First-principles data

Task: estimate the SCAN result for yttrium scandate (R3c).
Answer: calculated minimum direct band gap 5.101 eV

Task: estimate the r2SCAN result for SnSe2 (I-42d) (on the lattice of SnS2).
Answer: calculated minimum direct band gap 1.357 eV
In experiments on SnSe2 (phase not stated), the smallest direct gap is 1.97 eV (single crystal, 77 K, allowed direct transitions, n-type, optical absorption).

Task: estimate the WC result for cubic Ba2BiTaO6 (Fm-3m).
Answer: calculated minimum direct band gap 2.573 eV
Experimentally, Ba2BiTaO6 (R-3) has a band gap of 3.2 eV (film, 40 nm, optical absorption).

Task: estimate the GW (G₀W₀@PBE) result for carbon (R$\bar{3}$).
Answer: calculated minimum direct band gap 5.997 eV
Experimentally, C (diamond, Fd-3m) has a smallest direct gap of 7.3 eV (Γ25'v to Γ15c).

Q: What does r2SCAN give for GaScO$_{3}$ (R3m)?
A: The calculated minimum direct band gap is 2.608 eV.

Q: What does rSCAN give for lanthanum yttrium oxide (P3m1)?
A: The calculated minimum direct band gap is 4.871 eV.

Q: What does HSE06@PBE give for Cd$_{2}$SeTe (R3m)?
A: The calculated minimum direct band gap is 0.779 eV.

Task: estimate the GW (G₀W₀@PBE) result for zinc-blende InP (F-43m).
Answer: calculated minimum direct band gap 1.169 eV
As measured, it has a band gap of 1.42 eV (zincblende, 0 K).

Q: What does PBEsol give for anatase (titanium dioxide)?
A: The calculated minimum direct band gap is 2.414 eV.
Experiment gives it a smallest direct gap of 3.5 eV (anatase).

Task: estimate the GFN1-xTB (tight binding) result for a two-dimensional crystal of Mo$_{2}$SSe$_{3}$ (uniaxial strain of +0.8% parallel to the shortest primitive vector).
Answer: calculated minimum direct band gap 1.306 eV

Task: estimate the HSE06@PBE result for HfZrS$_{4}$ (P2$_{1}$/m).
Answer: calculated minimum direct band gap 1.946 eV

Q: What does LDA give for SnSi$_{3}$O$_{8}$ (C2)?
A: The calculated minimum direct band gap is 3.307 eV.

Q: What does GW (G₀W₀@PBE) give for Al$_{2}$PAs (P$\bar{4}$m2) (+1.5% shear, axes [001] and [110])?
A: The calculated minimum direct band gap is 2.068 eV.

Task: estimate the HSE06 result for gallium nitride.
Answer: calculated minimum direct band gap 2.977 eV
Experimentally, it has a band gap of 3.4 eV (bulk).

Q: What does optB88-vdW give for MoSeTe (P$\bar{6}$m2)?
A: The calculated minimum direct band gap is 0.363 eV.

Q: What does HSE06@PBE give for Li$_{2}$ClI (R$\bar{3}$m) (-1.2% (10$\bar{1}$0) biaxial strain)?
A: The calculated minimum direct band gap is 4.228 eV.

Task: estimate the PBE result for YLaAl$_{2}$O$_{6}$ (P$\bar{3}$m1).
Answer: calculated minimum direct band gap 3.645 eV

Task: estimate the B3PW91 result for B$_{3}$PAsSb (P3m1).
Answer: calculated minimum direct band gap 2.758 eV

Q: What does GW (G₀W₀@PBE) give for Sr2HfPbO6 (Fm-3m)?
A: The calculated minimum direct band gap is 3.731 eV.

Q: What does PBE0@PBE give for PbZnI4 (P3m1, no. 156) (constrained to the PbCdI4 lattice)?
A: The calculated minimum direct band gap is 3.175 eV.

Q: What does GW (G₀W₀@PBE) give for wurtzite tin carbide?
A: The calculated minimum direct band gap is 1.496 eV.

Q: What does B3LYP give for beta-lutetium pyrosilicate?
A: The calculated minimum direct band gap is 6.739 eV.
When it is measured, the optical gap is 7.15 eV (10 K, exciton peak in synchrotron VUV luminescence excitation).

Task: estimate the PBE result for AgAuSe (Pnma) (lattice fixed to that of AgTlSe).
Answer: calculated minimum direct band gap 0.173 eV

Task: estimate the RPBE result for Ga2AlPAs2 (Imm2).
Answer: calculated minimum direct band gap 0.971 eV